First-principles data

compound; space group; system; functional; remark; result; measured
Ti2N2O; Cmc21; -; DFT-PBEsol; -; static dielectric constant 11.8; -
In₂AgZn; Pm; -; DFT-PBEsol; -; volume 20.3 Å³ per atom; -
SO3; P21/c; -; DD-RSH-CAM; -; calculated smallest direct gap 11.02 eV; -
Lu₂BiAsO₈; C2; +2.4% biaxial strain in the (001) plane; DFT-r2SCAN; doubtful: the cells may differ in a second way, such as a distortion that only some of them made, so their differences needn't come from the stated change; volume 12.4 Å³ per atom; -
stannite Cu₂ZnGeS₄; I4̄2m; -; DFT-r2SCAN; -; "density 4.409 g/cm³; mean distance to the nearest neighbour 2.274 Å; lattice constant a 5.281 Å; lattice constant c 10.62 Å; mean distance from the Cu site to its 4 nearest neighbours 2.280 Å"; density 4.354 g/cm³ (stannite, 300 K, X-ray), a = 5.342 Å (reported as stannite, Cu/Zn disorder likely, X-ray diffraction)
Ca₅MgSe₆; Cm; -; DFT-r2SCAN; -; "highest zone-centre vibration of the computed cell 258.1 cm⁻¹; energy of mixing from MgSe and CaSe in the F-43m structure 13.52 meV/atom"; -
α-AgGaO₂; -; +2.25% shear strain between [1-100] and [11-20]; evGW@r2SCAN; -; calculated band gap 2.32 eV; unstrained AgGaO2 (3-layer polytype, R-3m): band gap 2.5 eV (powder, diffuse reflectance)
SrAl2O4; Pnma; at 5 GPa; DFT-r2SCAN; -; "lowest optical phonon at the zone centre (negative if imaginary) 110.1 cm⁻¹; mean electronic relative permittivity 3.401; long-wavelength refractive index (mean over directions) 1.844"; SrAl2O4 (P21) at ambient pressure: refractive index 1.663 (at 589 nm, greatest principal value)
ordered SrZn₀.₅Cd₁.₅GeSi; C2; -; SOGGA; -; volume 21.4 Å³ per atom; -
In₂MnZnF₆; Fm3̄m; -1% biaxial strain in the (110) plane; PBEsol+DMFT; -; calculated band gap 3.51 eV; -
MnSn₄; Fmmm; -; DFT-PBEsol; -; "density of states within about 0.4 eV of the Fermi level 0.595 states/eV per atom; shear modulus (Hill average) 31.89 GPa; Young's modulus (Hill average) 81.06 GPa; largest spin moment on one atom 2.522 μB; Poisson's ratio (Hill average) 0.271; longitudinal speed of sound in a polycrystal 3.702 km/s"; -
CaSb2HfO6; R3; -; DFT-PBEsol; -; electron effective mass 0.75 electron masses; -